First-principles data

PET-MAD-S 1.6 (machine-learned potential) gives Cs$_{2}$GeCl$_{5}$Br [I4mm] a Hill-averaged shear modulus G$_{H}$ of 5.87 GPa, a VRH-averaged elastic modulus E of 15.09 GPa, a C11 of 21.79 GPa, a C12 of 4.10 GPa, a C13 of 9.38 GPa and a C33 of 16.05 GPa.
LAK gives intermetallic YNiIn [C2/m] a DOS near E$_{F}$ (about ±0.2 eV) of 0.586 states/eV per atom.
HSE06 predicts that ordered LiSn$_{0.5}$Ge$_{0.5}$S$_{2}$ [Cm] (ε$_{biax}$ = -0.5% in the (100) plane) has a unit-cell edge length a of 8.312 Å, a lattice parameter b of 9.125 Å, a unit-cell edge length c of 5.918 Å, a crystal density of 3.228 g/cm³, an average nearest-neighbour interatomic distance of 2.330 Å and a shortest Li–X distance (X in the first shell) of 2.463 Å.
PBEsol predicts that intermetallic Mg$_{2}$Cu [P$\bar{3}$m1] has a volume of 18 Å^3/atom. When Mg2Cu (Fddd) is measured, the volume is 18.22 Å³/atom (diffraction).
vdW-DF3-opt1 gives KNi$_{2}$Te$_{2}$ (potassium nickel telluride) [I4/mmm] a DOS near E$_{F}$ (about ±0.2 eV) of 0.953 states/eV per atom.
PBEsol gives Cs$_{2}$ThCl$_{6}$ (cesium thorium chloride) [Fm$\bar{3}$m] an enthalpy of formation of -2.2 eV/atom. In the lab, Cs2ThCl6 (P-3m1) shows a formation enthalpy of -508.7 kcal/mol (298 K, solution calorimetry).
PBEsol predicts that intermetallic Hf$_{2}$RuNiBi$_{2}$ [I$\bar{4}$2d] has a K$_{0}$ of 133 GPa.
LDA (VWN) gives half-Heusler TbPtBi (lattice fixed to that of TbPtSb) a DOS near E$_{F}$ (about ±0.2 eV) of 3.667 states/eV per atom, an average electron speed at the Fermi level of 0.275 10⁵ m/s, a near-E$_{F}$ spin polarization of -98.35 % and a maximum local spin moment of 5.891 μ_B.
AM05 predicts that double perovskite Ba$_{2}$CaReO$_{6}$ [I4/m] (remark: doubtful: it includes the strain energy of another functional's geometry) has an enthalpy of formation of -2.6 eV/atom.
r²SCAN gives GeZrO$_{3}$ [P4mm] a volume of 14 Å^3/atom.
PBEsol gives NpSn3 [P4/mmm] (+1.5% biaxial strain in the (100) plane) a unit-cell edge length c of 4.602 Å, a crystal density of 10.18 g/cm³, an average nearest-neighbour interatomic distance of 3.224 Å, a shortest Np–X distance (X in the first shell) of 3.224 Å, a d$_{max}$ from Np to its first coordination shell of 3.273 Å and an out-of-plane strain normal to (100) of -1.482 %.
mBEEF predicts that Au$_{4}$CoSn$_{2}$S$_{7}$ (gold cobalt tin sulfide) [C2] (remark: not the ground state) has a magnetic moment per atom of 0.2 Bohr magnetons per atom.
r²SCAN predicts that PbCdF$_{4}$ (lead cadmium fluoride) [P4/mmm] (at 5 GPa) has an orientationally averaged effective hole mass (harmonic average) of 2.223 m0.
PBEsol gives BiMn$_{2}$F$_{9}$ (bismuth manganese fluoride) [P$\bar{3}$m1] a magnetic moment per atom of 0.7 Bohr magnetons per atom.
PBEsol predicts that SrPdAuAsSb [P4/nmm] has an enthalpy of formation of -0.7 eV/atom.
rVV10 predicts that GeFBr [P2$_{1}$/m] has a ⟨d$_{NN}$⟩ (Ge site, 3-fold coordination) of 2.222 Å.
r²SCAN predicts that ordered MoNiGe$_{1.5}$Si$_{0.5}$ [Pm] has an enthalpy of formation of -0.1 eV/atom.
r²SCAN gives Ti$_{4}$GaC$_{3}$ MAX phase (ε$_{biax}$ = -2% in the (0001) plane) an out-of-plane strain normal to (0001) of 0.994 %.
LDA predicts that CSi$_{4}$ [I4$_{1}$/amd] has a DOS near E$_{F}$ (about ±0.2 eV) of 0.099 states/eV per atom.
r2SCAN+D3(BJ) predicts that ZrMo$_{2}$S$_{8}$ (zirconium molybdenum sulfide) [C2/m] has a crystal density of 3.591 g/cm³, an average nearest-neighbour interatomic distance of 2.236 Å, a unit-cell edge length a of 10.90 Å, a lattice parameter b of 7.442 Å, a unit-cell edge length c of 6.173 Å and an angle β between the conventional lattice vectors a and c of 94.59 degrees.
GLLB-SC predicts that Pb5SnS3Te3 [P3m1] (-2.4% uniaxial strain along [0001]) has a m$_{e}$* of 0.22 m0.
PBEsol gives NiIrPt4Al8 [P2/m] a K$_{0}$ of 173 GPa.
MACE-MPA-0 (machine-learned potential) predicts that intermetallic Ni$_{4}$In$_{3}$ [I4/mmm] (remark: doubtful: it relaxed to a cell whose proportions differ from the given one's by over 8%) has a lowest zone-center optical phonon frequency (negative if imaginary) of 49.60 cm⁻¹.
rev-vdW-DF2 gives SnPt$_{3}$S$_{8}$ (tin platinum sulfide) [C2/m] a m$_{e}$* of 0.38 m0.